DFT results

Ce2OsIr3 (R-3m) / r2SCAN / cell volume per atom 18.2 Å3/atom
CuNb7S16 (P2/c) / r²SCAN+rVV10 / cell volume per atom 19.3 Å3/atom
orthorhombic potassium ditungstate (P21212) / r2SCAN / cell volume per atom 14.6 Å3/atom [measured: K2W2O7 (P21/c): volume 14.36 Å³/atom (diffraction)]
monoclinic CsMgScSe2S (P21/m) / r²SCAN+rVV10 / cell volume per atom 28.8 Å3/atom
tetragonal Ta2MoSn (P4/nmm) / r2SCAN / cell volume per atom 19.0 Å3/atom
orthorhombic CsMgScS3 (Cmcm) / r²SCAN+rVV10 / cell volume per atom 25.8 Å3/atom
hexagonal molybdenum ditelluride (P-62c) / r²SCAN+D4 / cell volume per atom 27.2 Å3/atom [measured: MoTe2 (P63/mmc): volume 24.96 Å³/atom (diffraction)]
tetragonal Mn2Fe3NiSi2 (P42/nnm) / r2SCAN / cell volume per atom 11.1 Å3/atom